Crystal; Symmetry; measured; Method; Result
K2SnTe3O12; R-3m; -; HSE06 hybrid DFT; calculated band gap 2.9 eV
RuZr6Si2; No. 189; -; r2SCAN meta-GGA; "mean Bader charge (Zr) 1.05 e; mean Bader charge (Ru) -2.35 e; mean Bader charge (Si) -1.97 e"
CuNi3ScB; No. 191; -; r2SCAN meta-GGA; "electrons per atom (filled shells, B 2p) 2.8; band centre from the Fermi level (filled shells, B 2p) -4.73 eV"
Y2MgSnO6; R3; -; r2SCAN meta-GGA; formation energy -3.1 eV per atom
TiMnPd2; I4/mmm; -; r2SCAN meta-GGA; "elastic constant (C11) 195 GPa; elastic constant (C12) 126 GPa; elastic constant (C13) 131 GPa; elastic constant (C33) 242 GPa; elastic constant (C44) 87.8 GPa; elastic constant (C66) 107 GPa"
NaH4I; No. 71; -; r2SCAN+rVV10; "field gradient Vzz (Na) 1.00 ×10²¹ V/m²; field gradient's asymmetry (Na) 0.01; quadrupole coupling size (Na) 2.51 MHz; highest NQR line (Na) 1.26 MHz; field gradient Vzz (H) 3.18 ×10²¹ V/m²; field gradient's asymmetry (H) 0.03"
NiBa; No. 166; -; r2SCAN+rVV10; electrons outside the atoms per formula unit 0.02
Cu3Pd6Mn; No. 11; -; r2SCAN meta-GGA; "electrons per atom (filled shells, Mn 3d) 5.4; band centre from the Fermi level (filled shells, Mn 3d) -3.05 eV; electrons per atom (filled shells, Pd 4d) 9.4; band centre from the Fermi level (filled shells, Pd 4d) -2.60 eV; electrons per atom (filled shells, Cu 3d) 9.8; band centre from the Fermi level (filled shells, Cu 3d) -2.10 eV"
Zn2Ni3; No. 166; -; r2SCAN meta-GGA; "mean Bader basin volume (Ni) 11.6 Å³; mean Bader basin volume (Zn) 10.9 Å³"
germanium oxide; No. 119; GeO2 (rutile, P42/mnm): band gap = 4.68 eV (10 K, optical absorption); r2SCAN meta-GGA; calculated band gap 4.5 eV
C12H8F2N2; No. 14; -; r2SCAN+rVV10; formation energy -0.1 eV per atom
LaK5O4; No. 71; -; r2SCAN meta-GGA; "electron density of states mass 0.52 m_e; effective density of conduction states at 300 K 9.5e+18 per cm³; distance to the next conduction band 1.13 eV; hole mass 13 m_e; hole density of states mass 16 m_e; effective density of valence states at 300 K 1.6e+21 per cm³"
RuTa4; No. 87; -; r2SCAN meta-GGA; bulk modulus 230 GPa
ScHfFeCu; P4mm; -; r2SCAN meta-GGA; "unscreened plasma energy of free electrons 4.99 eV; lowest plasmon 13.63 eV; sunlight absorbed by an opaque piece 45 %; daylight through a 10 nm film 32 %; width of hyperbolic range 0.00 eV; mean interband ε2 from 800 to 2500 nm 22"
Mg9Ca2Sr; No. 166; -; r2SCAN meta-GGA; bulk modulus 32 GPa
Ag2Ba2F7; No. 12; -; HSE06 hybrid DFT; "sizes of the largest moments within atomic spheres (Ag) 0.32 μB; sizes of the largest moments within atomic spheres (F) 0.16 μB"